Computed values

We ran r²SCAN on V₃CAs in Cmcm and found that its mean atomic volume is 12.0 Å3/atom. As measured, it has a volume of 12.21 Å³/atom (diffraction).